First-principles data

With PBE, we obtain for Y3Sc2AlN6 (P3m1) (ε_[11-20] = +2.4%, uniaxial) a theoretical smallest direct gap of 0.998 eV.

Calculations on Ga2Al5As7 (C2) (biaxially strained by +3% in the (100) plane) with PBE yield a theoretical smallest direct gap of 1.063 eV.

Calculations on PBr3 (P6_3) (biaxially strained by +1% in the (0001) plane) with LDA yield a theoretical smallest direct gap of 2.953 eV.

Calculations on ZrHfO4 (P-4m2) (with the lattice vectors of ZrTiO4) with GW (G₀W₀@PBEsol) yield a theoretical smallest direct gap of 6.206 eV.

With HSE06@PBE, we obtain for In2S3 (R-3m) (on the lattice of Sb2S3) a theoretical smallest direct gap of 1.786 eV. Measurements on unstrained In2S3 (β, I41/amd) find a smallest direct gap of 2.0 eV (300 K, optical).

With r2SCAN+rVV10, we obtain for GaAlO3 (Cc) a theoretical smallest direct gap of 3.614 eV. Experimentally, GaAlO3 (alloy, R-3c) has a band gap of 6.45 eV (film, XPS energy-loss onset).

Calculations on CaTi2O5 (Pmmn) (pressurized to 5 GPa) with HSE06 yield a theoretical smallest direct gap of 4.715 eV.

Calculations on LiNO3 (R-3c) with PBE yield a theoretical smallest direct gap of 3.358 eV.

Calculations on InGa3Al2P6 (P-4m2) (-3% biaxial strain in the (110) plane) with LDA yield a theoretical smallest direct gap of 1.039 eV.

Calculations on CdZrO2Br2 (P4mm) with PBE+D3(BJ) yield a theoretical smallest direct gap of 1.440 eV.

Calculations on Sr2BiTaO6 (Pmm2) with HSE06@PBE yield a theoretical smallest direct gap of 3.235 eV.

Calculations on TiSiC2 (P3m1) (with the lattice vectors of HfSiC2) with PBEsol yield a theoretical smallest direct gap of 1.300 eV.

With GW (G₀W₀@PBE), we obtain for cubic perovskite PbSnO3 (Pm-3m) a theoretical smallest direct gap of 4.256 eV. As measured, PbSnO3 (Fd-3m) has a band gap of 2.8 eV (powder, UV-vis diffuse reflectance).

Calculations on Pb2AlTaO6 (P4/mmm) (+0.5% biaxial strain in the (001) plane) with PBE yield a theoretical smallest direct gap of 1.521 eV.

Calculations on ScInN2 (P4/mmm) (+3.6% uniaxial strain along [110]) with GW (G₀W₀@PBE) yield a theoretical smallest direct gap of 0.967 eV.

Calculations on InBP2 (P-4m2) (biaxially strained by +1% in the (001) plane) with GW (G₀W₀@PBE) yield a theoretical smallest direct gap of 1.005 eV.